DFT results

| Compound | Symmetry | observed | Functional | Result |
|---|---|---|---|---|
| Ni3P | I-4 | - | r²SCAN+D4 | spin moment of Ni 0.00 μB |
| MgO | Fm-3m | formation enthalpy -143.84 kcal/mol (periclase) | SCAN | energy of formation -3.0 eV/atom |
| BaDy2CuO5 | Pnma | - | RPBE | electronic permittivity 6.19 |
| tetragonal BiOBr | P4/nmm | formation enthalpy -297 kJ/mol | r2SCAN | energy of formation -1.2 eV/atom |
| A15 AuTi3 | - | volume 16.54 Å³/atom (diffraction) | PBEsol | volume 16 Å³/atom |
| spinel cadmium selenochromite | - | bulk modulus 81 GPa (powder, 300 K, synchrotron XRD in helium) | PBEsol | bulk modulus 76 GPa |
| hexagonal perovskite Nb4Ba5O15 | - | - | B3LYP | electronic permittivity 4.31 |
| monoclinic InNbO4 (indium orthoniobate) | P2/c | - | r2SCAN | isotropic shear modulus 68.2 GPa; isotropic Young's modulus 182 GPa; isotropic Poisson's ratio 0.333; elastic constant C11 268 GPa; elastic constant C12 150 GPa; elastic constant C13 153 GPa |